Computed values

| Compound | Symmetry | System | Theory | Remark | Result | measured |
|---|---|---|---|---|---|---|
| HfSSe | P3m1 | +1.5% biaxial strain in the (0001) plane | PBE+D3(BJ) | - | atomic volume 23 Å3/atom | - |
| monoclinic SnGeSi₄N₈ | Pm | +0.8% biaxial strain in the (001) plane | GFN1-xTB (tight binding) | - | electron band mass 1.45 mₑ | - |
| trigonal Sn₂Ge₃Si₃ | P3m1 | - | GGA-PBE | - | a-axis lattice constant 4.124 Å; c lattice constant 13.72 Å; density ρ 4.433 g cm⁻³; average distance from each atom to its closest neighbor 2.500 Å | - |
| trigonal K₃NaS₂O₈ | P-3m1 | at 7.5 GPa | GGA-PBEsol | - | atomic volume 13 Å3/atom | K3NaS2O8 (P-3m1) at ambient pressure: volume 14.59 Å³/atom (diffraction) |
| WReS₄ | - | atomically thin sheet | MS2 | - | workfunction 4.4 eV | - |
| orthorhombic GeSi₂O₆ | C222 | at 3 GPa | GGA-PBEsol | - | calculated E_g^dir 4.749 eV | - |
| S | P3121 | - | PBEsol+D3 | - | atomic volume 21 Å3/atom | S (Fddd): volume 25.32 Å³/atom (diffraction) |
| CoPt3Ni4Si8 | Cm | -1% uniaxial strain along [001] | GGA-PBEsol | - | a-axis lattice constant 10.53 Å; unit-cell edge length b 6.868 Å; c lattice constant 5.706 Å; density ρ 8.885 g cm⁻³; average distance from each atom to its closest neighbor 2.299 Å; smallest first-neighbour distance of platinum 2.401 Å | - |
| trigonal AgCuCl₂ | P3m1 | - | GGA-PBEsol | doubtful: the gap is so narrow that the bands may be inverted | electron band mass 0.17 mₑ | - |
| tetragonal Cd₂SeS | P-4m2 | +0.75% biaxial strain in the (001) plane | Stillinger-Weber (force field) | without LO-TO splitting | highest optical phonon frequency at Γ 367 cm⁻¹ | - |
| monoclinic FeNiO₂ | C2/m | +2% biaxial strain in the (100) plane | GGA-PBE | - | a-axis lattice constant 5.248 Å; density ρ 6.252 g cm⁻³; longest O–neighbour distance in the first coordination sphere 2.162 Å; lattice strain perpendicular to the (100) planes -2.483 % | - |
| monoclinic Li₂CoGeO₄ | P2/m | - | GGA-PBE | - | maximum site-projected spin moment 2.542 Bohr magnetons | - |
| tetragonal Cu₂Co₃Ni₃ | P4mm | - | LAK | - | electronic DOS in a window of about ±0.2 eV centered on the Fermi energy 0.626 states/eV per atom; spin polarisation of the electronic states near the Fermi level -58.89 %; maximum site-projected spin moment 1.983 Bohr magnetons | - |
| hexagonal HfMoN₂ | P-6m2 | -0.8% uniaxial strain along [1-100] | GGA-PBEsol | - | mean lateral strain ε_lat 0.319 % | - |
| cubic K₃MoF₆ | Fm-3m | - | GGA-PBEsol | - | net magnetization 0.3 μB/atom | - |
| D023-ZrGa3 | I4/mmm | - | PET-MAD-S 1.6 (machine-learned potential) | - | formation energy -0.5 eV per atom | - |